{"compound": "Sc₆CdB₂Sb", "space_group": "P4/mmm", "system": "uniaxial strain ∥ [001]: +3.6%", "method": "PBEsol", "volume per atom [Å3/atom]": 20.2}
{"compound": "PtPdSi₂ (platinum palladium silicide)", "space_group": "Pmn2₁", "system": "(001) biaxial strain, ε = -3%", "method": "PET-OMat-S (machine-learned potential)", "volume per atom [Å3/atom]": 14.8}
{"compound": "Sn3SiGe2N6", "space_group": "C2/m", "method": "r²SCAN", "volume per atom [Å3/atom]": 12.1}
{"compound": "fluorite-type NiSi₂", "system": "uniaxial strain ∥ [110]: -0.75%", "method": "MACE-MPA-0 (machine-learned potential)", "volume per atom [Å3/atom]": 13.4, "experiment": "unstrained NiSi2 (Fm-3m): volume 13.17 Å³/atom (diffraction)"}
{"compound": "In₂GeGa₂Te₅", "space_group": "R3m", "system": "(0001) biaxial strain, ε = -1%", "method": "PET-OMat-S (machine-learned potential)", "volume per atom [Å3/atom]": 28.1}
{"compound": "c-BN", "system": "uniaxial strain ∥ [110]: +1.2%", "method": "non-SCC DFTB (tight binding)", "volume per atom [Å3/atom]": 6.4, "experiment": "unstrained BN (F-43m): volume 5.91 Å³/atom (diffraction)"}
{"compound": "ordered Sc₀.₇₅In₀.₂₅N", "space_group": "P4/mmm", "system": "uniaxial strain ∥ [100]: -2%", "method": "PET-MAD-S 1.6 (machine-learned potential)", "volume per atom [Å3/atom]": 11.5}
{"compound": "HfVO₄ (hafnium vanadium oxide)", "space_group": "Pmc2₁", "method": "MACE-MPA-0 (machine-learned potential)", "volume per atom [Å3/atom]": 18.9}
{"compound": "B2 SrCd", "method": "MACE-MPA-0 (machine-learned potential)", "volume per atom [Å3/atom]": 33.9, "experiment": "volume 32.07 Å³/atom (diffraction)"}
{"compound": "ScCu₃In₂O₆ (scandium copper indium oxide)", "space_group": "C2/m", "method": "PBEsol", "volume per atom [Å3/atom]": 13.4}
{"compound": "Cd₂ZnS₂Se", "space_group": "Imm2", "system": "(010) biaxial strain, ε = -1.6%", "method": "PBE", "volume per atom [Å3/atom]": 24.7}
{"compound": "zinc-blende AlP", "space_group": "F-43m", "system": "+3% biaxial strain in the (111) plane", "method": "vdW-DF2", "volume per atom [Å3/atom]": 23.1}